{"formula": "GeSiO4", "sg": "Cc", "case": "(001) biaxial strain, ε = -0.8%", "xc": "r2SCAN", "computed minimum direct energy gap [eV]": 4.795}
{"formula": "CdZn3SSe3", "sg": "R3m", "case": "+2% uniaxial strain along [1-100]", "xc": "revTPSS", "computed minimum direct energy gap [eV]": 1.258}
{"formula": "SnSi2O6", "sg": "C222", "xc": "SCAN", "computed minimum direct energy gap [eV]": 3.695}
{"formula": "Al4As3Sb", "sg": "R3m", "case": "at 2 GPa", "xc": "r²SCANh", "computed minimum direct energy gap [eV]": 1.689}
{"formula": "Ag2BaSe2", "sg": "I4/mmm", "case": "(001) biaxial strain, ε = +1%", "xc": "HSE06@PBE", "computed minimum direct energy gap [eV]": 1.250}
{"formula": "SiGeN2O", "sg": "Cc", "case": "+1% uniaxial strain along [100]", "xc": "HSE06@PBE", "computed minimum direct energy gap [eV]": 5.100}
{"formula": "Sn3SeTe2", "sg": "P-3m1", "case": "on the lattice of Pb3SeTe2", "xc": "r2SCAN", "remark": "doubtful: the gap is so narrow that the bands may be crossed or inverted", "computed minimum direct energy gap [eV]": 0.083}
{"formula": "HfZrTi2O8", "sg": "Pm", "xc": "HSE06", "computed minimum direct energy gap [eV]": 5.164}
{"formula": "SnRb2F6", "sg": "P-3m1", "xc": "HSE06", "computed minimum direct energy gap [eV]": 7.521}
{"formula": "MoWS3Te", "sg": "P3m1", "xc": "PBE+D3(BJ)", "computed minimum direct energy gap [eV]": 0.812}
{"formula": "ZnMgSe2", "sg": "R3m", "xc": "GW (G₀W₀@PBEsol)", "computed minimum direct energy gap [eV]": 2.975}
{"formula": "B20 RuSi", "xc": "HSE06", "remark": "doubtful: the step to a band edge, which was taken from another method's bands, may not hold here", "computed minimum direct energy gap [eV]": 0.697, "experiment": "band gap = 0.31 eV (activated resistivity)"}
{"formula": "AlGa2P3", "sg": "Cmc21", "xc": "HSE06@PBE", "computed minimum direct energy gap [eV]": 2.447}
{"formula": "GeSe", "case": "sheet", "xc": "HSE06@PBE", "computed minimum direct energy gap [eV]": 1.262}
{"formula": "cubic BaZrO3", "sg": "Pm-3m", "case": "+2% uniaxial strain along [111], other dimensions held", "xc": "LDA", "computed minimum direct energy gap [eV]": 3.199, "experiment": "unstrained BaZrO3 (cubic perovskite, Pm-3m): smallest direct gap = 4.89 eV (UV-visible transmittance)"}
{"formula": "demicheleite-(Br) (BiSBr)", "sg": "Pnma", "xc": "PBEsol+D3", "computed minimum direct energy gap [eV]": 1.899, "experiment": "BiSBr (Pnma): smallest direct gap = 2.03 eV (film, photothermal deflection spectroscopy)"}